{"formula": "antiperovskite Ca3NBi", "sg": "Pm-3m", "experiment": "volume = 23.36 Å³/atom (diffraction)", "xc": "LDA", "average volume per atom [Å3/atom]": 22.0}
{"formula": "Al3BAs4", "sg": "P-43m", "xc": "LDA", "average volume per atom [Å3/atom]": 19.8}
{"formula": "ordered Ge0.5Si0.5O2", "sg": "C2", "case": "(001) biaxial strain, ε = +1.5%", "xc": "PBE", "average volume per atom [Å3/atom]": 16.6}
{"formula": "1T-tin(IV) selenide", "sg": "P-3m1", "case": "uniaxially strained by +1.5% along [1-100]", "experiment": "unstrained SnSe2 (P-3m1): volume = 25.73 Å³/atom (diffraction)", "xc": "r2SCAN+rVV10", "average volume per atom [Å3/atom]": 26.5}